Simulation summary

[PBE] Li2TaNbO6 (Amm2, #38): cell length a = 5.675 Å, lattice constant b = 6.635 Å, lattice parameter c = 7.630 Å, theoretical density = 4.436 g/cm^3, mean NN distance = 1.912 Å, Li–neighbour distance averaged over the 4 closest atoms = 2.032 Å
[PBE] Cd6Zn3HgSe2Te8 (C2, #5) (remark: doubtful: it relaxed to a cell whose proportions differ from the given one's by over 8%): mean atomic volume = 32.9 Å3/atom
[LDA] spinel tricobalt tetrasulfide, Al_Co (4-fold site), 8.33% Al: D(E) averaged from about 0.4 eV below to about 0.4 eV above EF = 0.584 states/eV per atom
[PBEsol] RuIrSi4(11-20) surface (R-3m, #166), 7.7 Å film: surface energy γ = 1.57 J m-2
[rev-vdW-DF2] Hf2ZrTiS8 (P2/m, #10) (remark: doubtful: it includes the strain energy of another functional's geometry): E_form = -1.65 eV atom⁻¹
[r2SCAN] ZrTaC2(110) surface (P4/mmm, #123), 9.1 Å film (remark: doubtful: it includes the strain energy of another functional's geometry): surface energy γ = 1.47 J m-2
[r2SCAN] Cs2SnBrI5 (I4mm, #107), Sb_Sn, 1 in 4: cell length a = 8.307 Å, lattice parameter c = 11.68 Å, mean dopant–neighbour distance over the 6 closest atoms = 2.894 Å, change in average atomic volume = -0.180 %
[PBEsol] antimony arsenide (SbAs) (R3m, #160), (11-20) surface plane, 14.2 Å film: surface energy γ = 0.52 J m-2
[RPBE] SrAg2Hg(001) surface (Cmcm, #63), 15.1 Å film (remark: doubtful: it includes the strain energy of another functional's geometry): surface energy γ = 0.67 J m-2
[optB86b-vdW] InGaAlAs3 (Imm2, #44), neutral V_As (next to 2 Al and 2 Ga), 30-atom cell, from the pure elements (remark: doubtful: it includes the strain energy of another functional's geometry): E_form = 3.43 eV
[PBE] rokühnite (H4FeO2Cl2), neutral V_O, 36-atom cell, from the pure elements (remark: doubtful): E_form = 3.31 eV
[LDA] titanium (Ti) (P6/mmm, #191), (0001) surface plane, 12.1 Å film: D(E) averaged from about 0.2 eV below to about 0.2 eV above EF = 1.007 states/eV per atom
[PBE] Mg3Zn5O8 (P3m1, #156): computed widest band gap in the vicinity of the Fermi level = 1.363 eV, computed gap between the highest occupied and lowest unoccupied levels = 1.363 eV
[MACE-MPA-0 (machine-learned potential)] Hf3Ti2CN4 (R3m, #160): Voigt–Reuss–Hill shear modulus = 162.8 GPa, VRH Young's modulus = 406.4 GPa, C11 = 491.4 GPa, C12 = 167.2 GPa, C13 = 161.2 GPa, C33 = 458.7 GPa
[rev-vdW-DF2] Sb2SeTe2 (Cm, #8): mean atomic volume = 30.8 Å3/atom [lab value: Sb2SeTe2 (R-3m): volume 30.32 Å³/atom (302 K, diffraction)]
[PBE+D3(BJ)] TiSnS4 (P2/m, #10): E_form = -0.89 eV atom⁻¹
[vdW-DF] Ge3Si(100) surface (C2/m, #12), 19.5 Å film, hydrogen-capped: CBM depth below vacuum = 3.80 eV
[r2SCAN] beta-silicon nitride (P6_3/m, #176) (remark: doubtful: it includes the strain energy of another functional's geometry): E_form = -1.33 eV atom⁻¹ [lab value: formation enthalpy -828 kJ/mol (powder, 298.15 K, fluorine combustion calorimetry)]
[PBE+D3(BJ)] Cs2CdHgBr6 (Fm-3m, #225): computed band-gap energy = 0.00 eV
[LDA] Mo2SSeTe2 (P3m1, #156), neutral V_Te (site 2 of 2), 24-atom cell, from the pure elements (remark: doubtful: it includes the strain energy of another functional's geometry): E_form = 2.55 eV
[EAM (force field)] tetrataenite (NiFe), (110) surface plane, 10.5 Å film: surface energy γ = 1.90 J m-2
[HSE06@PBE] layered hexagonal AlN (P63/mmc), (10-10) surface, 5.7 Å film: computed minimum vertical band gap = 2.898 eV [lab value: AlN (F-43m): smallest direct gap 5.93 eV (film, spectroscopic ellipsometry)]
[LDA] TiP-type zirconium monoarsenide, neutral V_As (site 2 of 2), 32-atom cell: D(E) averaged from about 0.4 eV below to about 0.4 eV above EF = 0.423 states/eV per atom
[HSE06] indium phosphide (InP), (110) slab, about 8 Å thick: VBM depth below vacuum = 5.64 eV
[MEAM (force field)] Pd2Ni5 (C2/m, #12): Voigt–Reuss–Hill shear modulus = 70.66 GPa, VRH Young's modulus = 188.4 GPa, νH = 0.333, longitudinal wave velocity of the polycrystalline aggregate = 5.358 km s⁻¹, transverse acoustic velocity vT in polycrystalline form = 2.682 km s⁻¹, Debye temperature from elastic constants = 388.8 K
[PBE] Na3AuS2 (R-3c), As substituting for S, 25% As: total magnetic moment per cell = 1 Bohr magnetons, maximum atom-resolved spin moment = 0.766 Bohr magnetons
[PBE+D3(BJ)] NbWS4 (Pmma, #51), neutral W_Nb, 24-atom cell: mean radial shift ⟨Δr⟩ of the defect's first neighbours (negative if inward) = -0.034 Å, maximum atomic displacement in the host lattice = 0.037 Å
[PBE] TaPO(010) surface (P2_1/c, #14), 5.7 Å film: mean NN distance = 2.032 Å, z_max − z_min of the slab's atomic positions = 4.044 Å, closest atom–atom distance = 1.828 Å
[PBE] B1 zirconium nitride(001) surface, 6.8 Å film (remark: doubtful: it includes the strain energy of another functional's geometry): surface energy γ = 1.34 J m-2
[HSE06@PBE] SnGeO4(010) surface (Cmmm, #65), 6.6 Å film: CBM depth below vacuum = 6.19 eV
[PBEsol] HfTiN2 (C2/m, #12): E_form = -1.93 eV atom⁻¹
[HSE06] ScAl2N3 (P6_3mc, #186), Si_Sc, 1 in 6: computed widest band gap in the vicinity of the Fermi level = 4.200 eV, computed gap between the highest occupied and lowest unoccupied levels = 0.000 eV, total magnetic moment per cell = 1 Bohr magnetons, maximum atom-resolved spin moment = 0.126 Bohr magnetons